DFT results

With vdW-DF3-opt2, we obtain for RbCsH$_2$Br$_4$ in I422 a volume of 31.6 Å³/atom.
With hybrid DFT (HSE06), we obtain for CdLaSi$_2$ in P$\bar{3}$m1 a volume of 23.1 Å³/atom.
Calculations on AlCdInO4 in R3m with MACE-MPA-0 (machine-learned potential) yield a volume of 12.7 Å³/atom.
Calculations on PdTaTi$_2$ in P4/mmm with EAM (force field) yield a volume of 17.4 Å³/atom.
With MACE-MPA-0 (machine-learned potential), we obtain for C54 titanium disilicide in Fddd ((010) in-plane biaxial strain of +2%) a volume of 14.5 Å³/atom. Experimentally, unstrained TiSi2 (Fddd) has a volume of 14.14 Å³/atom (diffraction).
Calculations on Zn$_2$AgCuRb$_2$Se$_4$ in C2/m with DFT (r2SCAN) yield a volume of 26.9 Å³/atom.
With PET-OMAD-S (machine-learned potential), we obtain for Ti$_2$NbHfN$_4$ in I4/mmm a volume of 10.2 Å³/atom.
Calculations on Au$_5$Cr in C2/m with hybrid DFT (HSE06) (remark: not the ground state) yield a volume of 17.4 Å³/atom.
Calculations on AlZn$_2$AgO$_4$ in I$\bar{4}$2m with hybrid DFT (HSE06) yield a volume of 12.2 Å³/atom.
Calculations on InNa$_3$I$_2$Cl$_4$ in P$\bar{1}$ ((001) in-plane biaxial strain of +2%) with DFT (r2SCAN) yield a volume of 30.2 Å³/atom.
Calculations on AlB2-type NbB2 in P6/mmm with DFT (r2SCAN) yield a volume of 9.2 Å³/atom.
With rVV10, we obtain for BiSb$_3$P$_4$Te$_4$ in P1 a volume of 32.3 Å³/atom.
Calculations on Cu$_2$GeS$_2$Se in Imm2 ((001) in-plane biaxial strain of +0.5%) with MACE-MPA-0 (machine-learned potential) yield a volume of 19.8 Å³/atom.
With DFT-PBEsol, we obtain for Cd$_3$Zn$_2$S$_3$Te$_2$ in R3m a volume of 25.9 Å³/atom.
With PET-OMAD-S (machine-learned potential), we obtain for Ga$_3$PtY$_2$ in Cm a volume of 19.4 Å³/atom.
Calculations on Ca4Cd4SiGe3 in I4mm with HISS+SOC yield a volume of 23.7 Å³/atom.
With hybrid DFT (HSE06), we obtain for bismuth oxytelluride in I4/mmm ((110) in-plane biaxial strain of +1.6%) a volume of 20.5 Å³/atom.
Calculations on ZrHfN$_2$O in I4mm (P = 3 GPa) with DFT-PBEsol yield a volume of 17.0 Å³/atom.
Calculations on BaIn4GeSi2 in P4/mmm with DFT (r2SCAN) yield a volume of 26.1 Å³/atom.
With HISS, we obtain for Sn$_4$NiIr in P4/mmm a volume of 20.2 Å³/atom.
With HSE06+D3(BJ), we obtain for Sn$_3$Ti$_2$S$_7$Se$_3$ in P3m1 (-0.75% [11$\bar{2}$0] uniaxial strain) a volume of 21.1 Å³/atom.
With SG4, we obtain for tellurium(VI) oxide in R$\bar{3}$c a volume of 11.7 Å³/atom. In experiments on it, the volume is 11.35 Å³/atom (diffraction).
Calculations on CuSrLiF$_6$ in P312 (+0.75% [1$\bar{1}$00] uniaxial strain) with r2SCAN+D4 yield a volume of 13.0 Å³/atom.
With DFT (r2SCAN), we obtain for B2GaAl2N5 in I-4m2 a volume of 8.7 Å³/atom.
Calculations on Ga$_3$PAs$_2$ in I$\bar{4}$m2 ((001) in-plane biaxial strain of +2.4%) with GFN1-xTB (tight binding) yield a volume of 24.0 Å³/atom.
Calculations on CuAuCs$_4$As$_2$ in C2/m (-1.5% [100] uniaxial strain) with r2SCAN+rVV10 yield a volume of 34.3 Å³/atom.
With DFT (r2SCAN), we obtain for ZnPt$_2$TiLa in I$\bar{4}$m2 ((100) in-plane biaxial strain of +2.25%) a volume of 20.0 Å³/atom.
With PET-OMAD-S (machine-learned potential), we obtain for defect chalcopyrite ZnGa2Te4 in I-4 a volume of 29.5 Å³/atom.
Calculations on Cd$_3$HgMg$_2$S$_3$Te$_3$ in P31m with DFT (LDA) yield a volume of 27.7 Å³/atom.
With SevenNet-0 (machine-learned potential), we obtain for PdRb$_2$F$_3$Br in Amm2 a volume of 24.5 Å³/atom.
Calculations on zincblende beryllium selenide ((111) in-plane biaxial strain of +1.2%) with AM05 yield a volume of 17.3 Å³/atom.
With DFT-PBEsol, we obtain for Ba2PtH4 in I4/mmm a volume of 16.6 Å³/atom.